Calculated properties

With PBEsol, we obtain for trigonal C1 Mg1 O3 [#150] (uniaxial [0001] strain of -2%) (remark: without LO-TO splitting) a maximum zone-center phonon frequency (no LO-TO splitting) of 1462 cm-1. Experiment gives unstrained C1 Mg1 O3 (R-3c) a highest zone-centre phonon of 1446 cm⁻¹ (single crystal, Raman).
With r²SCAN+rVV10, we obtain for tetragonal Ag2 S4 W1 [#121] (uniaxial [100] strain of +3%, laterally clamped) (remark: without LO-TO splitting) a maximum zone-center phonon frequency (no LO-TO splitting) of 451 cm-1.
Calculations on cubic B1 C4 Cu1 N4 [#215] with r²SCAN+D3(BJ) (remark: without LO-TO splitting) yield a maximum zone-center phonon frequency (no LO-TO splitting) of 2321 cm-1.
With HISS, we obtain for hexagonal Hf1 Pd2 [#191] (remark: without LO-TO splitting) a maximum zone-center phonon frequency (no LO-TO splitting) of 224 cm-1.
Calculations on tetragonal Cu8 Ru1 [#139] with GFN1-xTB (tight binding) (remark: without LO-TO splitting) yield a maximum zone-center phonon frequency (no LO-TO splitting) of 146 cm-1.
With r²SCAN+D4, we obtain for monoclinic Cs1 Hg2 Rb1 S4 Tl2 [#3] (+1% isotropic strain within the (001) plane) (remark: without LO-TO splitting) a maximum zone-center phonon frequency (no LO-TO splitting) of 352 cm-1.
With PBEsol, we obtain for triclinic Ag1 Hg1 Na1 Se1 Si1 Te3 [#1] (remark: without LO-TO splitting) a maximum zone-center phonon frequency (no LO-TO splitting) of 399 cm-1.
With SevenNet-l3i5 (machine-learned potential), we obtain for triclinic Br2 I4 In1 Na2 Sc1 [#2] (remark: without LO-TO splitting) a maximum zone-center phonon frequency (no LO-TO splitting) of 190 cm-1.
With PET-MAD-S 1.6+D3(BJ) (machine-learned potential), we obtain for trigonal Cr2 S3 Se1 [#156] (P = 6 GPa) (remark: without LO-TO splitting) a maximum zone-center phonon frequency (no LO-TO splitting) of 535 cm-1.
With HSE06, we obtain for rhombohedral Cu1 In1 Se2 [#166] (in the YCuSe2 lattice) (remark: without LO-TO splitting) a maximum zone-center phonon frequency (no LO-TO splitting) of 266 cm-1. Experiment gives unstrained Cu1 In1 Se2 (I-42d) a highest zone-centre phonon of 212 cm⁻¹ (unpolarised far-infrared reflectivity).
With r2SCAN, we obtain for wurtzite CdSe [P63mc] (+2% biaxial strain in the (10-10) plane) (remark: without LO-TO splitting) a maximum zone-center phonon frequency (no LO-TO splitting) of 176 cm-1.
With PBEsol, we obtain for tetragonal Au4 Sn3 [#139] (remark: without LO-TO splitting) a maximum zone-center phonon frequency (no LO-TO splitting) of 122 cm-1.
With PBEsol, we obtain for hexagonal Ag1 F1 [#194] (+1.2% isotropic strain within the (0001) plane) (remark: without LO-TO splitting) a maximum zone-center phonon frequency (no LO-TO splitting) of 323 cm-1.
Calculations on tetragonal Si1 Ta1 Zr1 [#139] with PBEsol (remark: without LO-TO splitting) yield a maximum zone-center phonon frequency (no LO-TO splitting) of 355 cm-1.
With r2SCAN, we obtain for tetragonal K3 Na4 Rb1 S4 [#107] (strained +3.6% in shear between [100] and [001]) (remark: without LO-TO splitting) a maximum zone-center phonon frequency (no LO-TO splitting) of 244 cm-1.
With rVV10, we obtain for rhombohedral Sb2 Sn1 Te4 [#166] (uniaxial [1-100] strain of -1%) (remark: without LO-TO splitting) a maximum zone-center phonon frequency (no LO-TO splitting) of 154 cm-1. When unstrained Sb2 Sn1 Te4 (R-3m) is measured, the highest zone-centre phonon is 160.9 cm⁻¹ (Raman scattering).
Calculations on cubic Ni3 W1 [#223] with PBEsol (remark: without LO-TO splitting) yield a maximum zone-center phonon frequency (no LO-TO splitting) of 422 cm-1.
With CAM-B3LYP, we obtain for tetragonal Be1 Mn1 O4 Zn2 [#121] (uniaxial [110] strain of -0.8%) (remark: without LO-TO splitting) a maximum zone-center phonon frequency (no LO-TO splitting) of 662 cm-1.
Calculations on tetragonal Ca4 Ge1 Te5 [#79] with r2SCAN (remark: without LO-TO splitting) yield a maximum zone-center phonon frequency (no LO-TO splitting) of 184 cm-1.
Calculations on Al7As4Sb3 [R3m] with PBEsol (remark: without LO-TO splitting) yield a maximum zone-center phonon frequency (no LO-TO splitting) of 371 cm-1.
With PBEsol, we obtain for trigonal Cd4 Mg2 Se5 Te1 [#156] (remark: without LO-TO splitting) a maximum zone-center phonon frequency (no LO-TO splitting) of 291 cm-1.
Calculations on cubic Al1 Pt3 [#221] (+1.6% isotropic strain within the (110) plane) with optB86b-vdW (remark: without LO-TO splitting) yield a maximum zone-center phonon frequency (no LO-TO splitting) of 211 cm-1.
Calculations on tetragonal Ba1 Na2 Sb2 Sr1 [#115] (in the Na2BaSrAs2 lattice) with HISS (remark: without LO-TO splitting) yield a maximum zone-center phonon frequency (no LO-TO splitting) of 195 cm-1.
With r2SCAN, we obtain for rhombohedral Na1 O1 S1 Y1 [#166] (remark: without LO-TO splitting) a maximum zone-center phonon frequency (no LO-TO splitting) of 535 cm-1.